| Formula | Symmetry | Case | lab value | Functional | Remark | Result |
|---|---|---|---|---|---|---|
| InPb₂ | I4/mmm | - | - | MACE-MPA-0 (machine-learned potential) | without LO-TO splitting | highest Γ-point phonon frequency 75 cm⁻¹ |
| ZrPt₆Cu | P4/mmm | at 16 GPa | - | r2SCAN | - | calculated band gap E_g 0.0 eV |
| C₂₆H₁₀N₄ | P1̄ | - | volume 12.45 Å³/atom (100 K, diffraction) | LDA | - | volume per atom 10 A^3/atom |
| CoZn6Pd | P4/mmm | - | - | r2SCAN | - | volume per atom 13 A^3/atom |
| Co₄Ni₅Pt | Amm2 | under +3.6% shear between [100] and [001] | - | EAM (force field) | - | strain energy E_s 4.850 meV/atom; τ 3.849 GPa |
| beta-SnSe | - | -1% uniaxial strain parallel to [001] | - | r2SCAN+rVV10 | - | strain energy E_s 0.519 meV/atom; uniaxial tensile stress (negative in compression) -0.616 GPa |
| Na2Se5 | C2/m | - | - | HSE03 | - | onset energy of strong light absorption (abs. coeff. 10/μm) 1.803 eV; spectral reflectance at 589 nm 38.96 %; 589 nm refractive index 4.141; imaginary part of the refractive index at 589 nm 0.841; 193 nm refractive index 1.432; imaginary part of the refractive index at 193 nm 1.200 |
| YbFe₂Ge₂ | I4/mmm | (001)-layered antiferromagnetic order | YbFe2Ge2 (I4/mmm): a = 3.936, c = 10.455 Å (powder XRD) | r2SCAN | - | lattice parameter a 3.884 Å; density ρ 8.632 g/cm^3; mean NN distance 2.558 Å |
| YOBr | P4/nmm | with the lattice vectors of SbOBr | - | LDA | - | electron effective mass 0.66 m0 |
| MoAu₂ | Immm | - | - | r2SCAN-L | - | volume per atom 17 A^3/atom |
| ScAl₆GaN₈ | P3m1 | +2.4% uniaxial strain parallel to [0001] | - | DD-RSH-CAM | - | calculated smallest direct gap 5.009 eV; median optical transition energy E_med 10.53 eV |
| Cr₂Pt₃Cu | P4/mmm | - | - | OFR2 | doubtful: it includes the strain energy of another functional's geometry | E_f -0.2 eV/atom |